Computed values

Compound & Space group & Case & Theory & Result & observed \\
\hline
Ca$_3$ScNBiSb & #15 & - & DFT (PBEsol) & ΔH$_f$ -1.2 eV per atom & - \\
La$_2$InSi$_2$ & #127 & Ga-on-Si substitution, sublattice concentration 1/12 & HSE06 hybrid DFT & near-Fermi-level density of states (DOS, window half-width ≈ 0.4 eV) 0.353 states/eV per atom & - \\
Sb$_2$SSe$_2$ & #160 & atomically thin sheet, layer count 2 & HSE06+D3 & calculated E$_g$ 0.7 eV & Sb2SSe2 (alloy, Pnma): band gap 1.25 eV (nanostructure, optical absorption) \\
Sr2Te3Se3 & Cm & - & HSE06 hybrid DFT & median optical transition energy 3.914 eV; mixing energy relative to SrTe$_3$ and SrSe$_3$ in the P-421m structure -37.38 meV atom⁻¹ & - \\